Calculated properties

Q: What does HSE06 give for TaNbV2Se6 in R3?
A: The magnetic moment is 0.4 μB/atom.

Q: What does PBEsol give for CoPt in P-3m1 (-0.5% isotropic strain within the (0001) plane)?
A: The mean in-plane stress, positive in tension is -2.681 GPa.

Task: estimate the r2SCAN result for NiCr2SnO6 in R3 (-0.75% biaxial strain in the (11-20) plane).
Answer: volume 10 Å³/atom

Task: estimate the PET-OMat-S (machine-learned potential) result for CdZnSnSe4 in I-4 (remark: without LO-TO splitting).
Answer: highest zone-center phonon 227 cm-1

Q: What does optB88-vdW give for C10H10Br4N2Pt in C2/m (remark: doubtful: it includes the strain energy of another functional's geometry)?
A: The formation energy is -0.2 eV/atom.

Task: estimate the LDA result for Rb2ScRuO6 in Fm-3m.
Answer: density of states within about 0.2 eV of the Fermi level 0.385 states/eV per atom

Q: What does r2SCAN give for Rb3TcO4 in I-42m (under uniaxial strain of -1% in the [100] direction)?
A: The volume is 21 Å³/atom.

Q: What does HSE06+D3(BJ) give for Hf3S4Te2 in P3m1?
A: The theoretical band gap is 0.0 eV.

Task: estimate the HSE06 result for ordered Hf0.125Ti0.875O2 in P1 (under uniaxial strain of +2% in the [001] direction).
Answer: theoretical smallest direct gap 3.957 eV

Task: estimate the HSE12 result for Zr3S2Se2Te2 in P3m1 (remark: doubtful).
Answer: theoretical band gap 0.2 eV

Q: What does PET-MAD-S 1.6 (machine-learned potential) give for SrAgSb in P-6m2?
A: The formation energy is -0.9 eV/atom.

Task: estimate the r²SCAN+SOC result for SbB2N3 in P63/m (remark: doubtful: it includes the strain energy of another functional's geometry).
Answer: formation energy -0.1 eV/atom

Task: estimate the r²SCAN+D3(BJ) result for Bi3S4 in R-3m (-1.6% isotropic strain within the (0001) plane).
Answer: strain normal to the (0001) plane 2.363 %

Q: What does WC give for Fe2Ga in P-3m1?
A: The magnetic moment is 1.5 μB/atom.

Task: estimate the PBEsol result for Nb2AlC MAX phase in P63/mmc.
Answer: density of states within about 0.2 eV of the Fermi level 0.393 states/eV per atom

Task: estimate the BEEF-vdW result for Cd4Zn4Se7Te in P3m1 (remark: doubtful: it includes the strain energy of another functional's geometry).
Answer: formation energy -0.6 eV/atom

Task: estimate the HSE06+D3(BJ) result for Hf2TaS5Te in P3m1 (+0.8% biaxial strain in the (0001) plane).
Answer: density of states within about 0.2 eV of the Fermi level 0.288 states/eV per atom

Q: What does r²SCAN+rVV10+SOC give for Ni3Ga in I4/mmm?
A: The theoretical band gap is 0.0 eV.
Experimentally, Ni3Ga (Cu3Au type, Pm-3m) has a band gap of 0 eV (a metal, no gap).

Q: What does SCAN give for Cu2GaAlS2Se2 in C2 (remark: doubtful: it includes the strain energy of another functional's geometry)?
A: The formation energy is -0.7 eV/atom.

Task: estimate the r2SCAN result for 1T-TiTe2 in P-3m1 (remark: doubtful: it includes the strain energy of another functional's geometry).
Answer: formation energy -0.8 eV/atom
Measurements on it find a formation enthalpy of -50.9 kcal/mol, or -0.736 eV/atom.

Task: estimate the PBEsol+DMFT result for O1-NiO2.
Answer: largest lasting moment of a d shell in the paramagnet 0.044 μB and largest instantaneous moment of a d shell 1.198 μB

Task: estimate the mBEEF result for NpP in Pm-3m.
Answer: theoretical band gap 0.0 eV

Task: estimate the rVV10 result for C14H8AgP6O2 in P-1 (pressure: 3 GPa).
Answer: density of states within about 0.4 eV of the Fermi level 0.101 states/eV per atom

Q: What does r2SCAN give for CdGa2SiO6 in R3?
A: The electron effective mass is 0.27 m_e.

Q: What does PBEsol give for FeCo4Ni8 in C2/m (at 8 GPa)?
A: The spin polarisation near the Fermi level is -59.21 % and the largest spin moment on one atom is 2.586 μB.

Q: What does HSE06 give for Ba2LaTaO6 in P21/c (+1.2% isotropic strain within the (010) plane)?
A: The theoretical smallest direct gap is 5.152 eV, the energy relative to the unstrained cell is 2.985 meV/atom and the mean in-plane stress, positive in tension is 2.599 GPa.

Task: estimate the rev-vdW-DF2 result for ReW2MoSe8 in Imm2.
Answer: density of states within about 0.4 eV of the Fermi level 0.226 states/eV per atom

Q: What does r2SCAN give for PbGe3 in P-4m2?
A: The density of states within about 0.2 eV of the Fermi level is 0.079 states/eV per atom.

Q: What does HSE06 give for Bi2O2Se in I4/mmm (+2.25% shear strain between [001] and [100]) (remark: doubtful)?
A: The hole mass (harmonic mean over directions) is 0.461 m_e.
Experimentally, unstrained Bi2O2Se (I4/mmm) has a hole mass of 0.3 m_e (single crystal, transverse, ARPES).

Q: What does HISS give for CaPt4Ag in F-43m?
A: The theoretical band gap is 0.0 eV.

Task: estimate the BEEF-vdW result for Sc2LiGa2 in P4/mbm.
Answer: density of states within about 0.2 eV of the Fermi level 0.776 states/eV per atom

Q: What does LDA give for CS2 in P63/mmc?
A: The formation energy is 1.5 eV/atom.